At the DFT-HSE06 level, Li3 Pa1 Rh2 S6 (C2/m, No. 12) shows a calculated electronic band gap of 0.00 eV.
According to DFT-HSE06, PbCdOCl2 (P21/c) has a calculated electronic band gap of 4.37 eV.
At the DFT-HSE06 level, Ag1 Ba1 F6 Ga1 (P312, No. 149) shows a calculated electronic band gap of 4.79 eV.
According to r2SCAN+rVV10, As2 In1 K3 (Ibam, No. 72) has a calculated electronic band gap of 0.96 eV.
According to DFT-HSE06, Cl5 Cs2 Dy1 (Pnma, No. 62) (remark: 4f levels left out) has a calculated electronic band gap of 6.15 eV.
According to DFT-HSE06, Ca1 Ge2 Mn1 O6 (C2/c, No. 15) has a calculated electronic band gap of 2.91 eV. Experiment gives Ca1 Ge2 Mn1 O6 (C2/c) a band gap of 3.44 eV (powder, diffuse reflectance).
According to DFT-r2SCAN, SrSnV2O8 (P-3m1) has a calculated electronic band gap of 3.66 eV.
At the DFT-HSE06 level, Ce5 Hf2 O12 (C2/m, No. 12) shows a calculated electronic band gap of 0.21 eV.
At the r2SCAN+rVV10 level, Ba1 Rb2 Sn1 Te4 (I-42m, No. 121) shows a calculated electronic band gap of 1.31 eV.
According to r2SCAN+rVV10, RbKSe3 (Cmc21) has a calculated electronic band gap of 1.00 eV.
According to r2SCAN+rVV10, C15H12BrN3O (P21, No. 4) has a calculated electronic band gap of 2.93 eV.
At the DFT-HSE06 level, Rb2Hg(HF2)F4 (C2/m) shows a calculated electronic band gap of 2.37 eV.
At the r2SCAN+U level, AgCuPtF6 (P42nm) shows a calculated electronic band gap of 1.13 eV.
According to DFT-HSE06, stibivanite (VSb2O5) (C2/c, No. 15) has a calculated electronic band gap of 3.56 eV.
According to DFT-HSE06, LiEuVF6 (C2/c) has a calculated electronic band gap of 0.30 eV.
At the DFT-HSE06 level, F2 O4 V3 (P-1, No. 2) shows a calculated electronic band gap of 1.76 eV.